DFT results

Task: estimate the r2SCAN meta-GGA result for the (211) face of CaPd2Si [Pnma].
Answer: surface energy γ 1.18 J/m^2

Q: What does r2SCAN meta-GGA give for NdCoGa5 [P4/mmm]?
A: The r2SCAN electron-phonon resistivity at 300 K in the lowest-resistivity direction, including any SOC correction is 13.69 micro-ohm cm.

Task: estimate the Boltzmann equation in r2SCAN result for LiGaTeS [Pna2_1] (temperature: 300).
Answer: isotropic average of the lattice thermal conductivity tensor at 300 K (Boltzmann transport, r2SCAN meta-GGA) 5.38 W/(m K), lattice contribution to the thermal conductivity along the least conducting axis at 300 K, calculated by solving the BTE with the r²SCAN functional 4.88 W/(m K), max-to-min anisotropy ratio of the phonon thermal conductivity at 300 K from r²SCAN BTE calculations 1.29, average phonon linewidth-to-frequency ratio at 300 K from the Boltzmann transport equation with r2SCAN 1.70 % and coherence fraction κC/(κP + κC) at 300 K from r2SCAN BTE calculations 1.53 %

Q: What does r2SCAN meta-GGA give for NaCuNiSnO4 [P2/m]?
A: The bulk modulus B is 127 GPa.

Task: estimate the HSE06 hybrid DFT result for SiTeS [P-1].
Answer: heat of formation -0.42 eV per atom

Q: What does r2SCAN+rVV10 give for Ag2HgGeTe4 [I-42m]?
A: The heat of formation is -0.08 eV per atom.

Task: estimate the r2SCAN meta-GGA result for Tb2MgGe3 [Pnma].
Answer: atomic volume 22.2 Å³ per atom

Measurements on AgGaS2 (I-42d) find a thermal conductivity of 1.4 W/(m K) (along c, 300 K).
Q: What does DFT (PBEsol) give for chalcopyrite AgGaS2 (temperature: 300)?
A: The c-axis lattice thermal conductivity at 300 K (BTE, PBEsol) is 1.26 W/(m K).

Q: What does r2SCAN+rVV10, from the optical spectrum give for RbNi4As3 [P4/mmm]?
A: The Drude plasma energy ħω_p is 4.04 eV.

Q: What does r2SCAN+rVV10 give for L21 ScNi2Al?
A: The bulk modulus B is 148 GPa.

Q: What does r2SCAN meta-GGA give for the (11-20) surface of ZnBe3Se4 [R3m]?
A: The IE (semilocal DFT) is 5.69 eV and the electron affinity (semilocal DFT) is 3.00 eV.

Q: What does r2SCAN meta-GGA give for the (101) face of Ag6SiO4(SO4) [I4_1/amd]?
A: The surface energy γ is 0.49 J/m^2.